1. B19 PtTi (Pmma, No. 51), +4.5% axial strain in the [010] direction: DFT-r2SCAN a-axis length 4.534 Å, lattice parameter b 2.888 Å, unit-cell edge length c 4.822 Å, density 12.78 g/cm^3, nearest-neighbor distance averaged over all atoms 2.737 Å, smallest first-neighbour distance of platinum 2.737 Å; vs lab value: PtTi (Pmma): a = 4.59 Å (powder, X-ray diffraction, on the paper's own axes)
2. As₄GeSnTe₈ (C2/m, No. 12): B1WC (remark: doubtful) calculated band gap E_g 0.53 eV
3. CrGaIr (P3m1, No. 156): MACE-MPA-0 (machine-learned potential) elastic modulus C44 56.98 GPa, Poisson's ratio (Hill) 0.336, isotropic aggregate V_P 4.479 km/s, polycrystalline transverse sound velocity 2.227 km/s, θ_D^el 310.3 K
4. S₇Sn₃TaTe (P3m1, No. 156): rev-vdW-DF2 average DOS within approximately ±0.4 eV of the Fermi level 0.398 states/eV per atom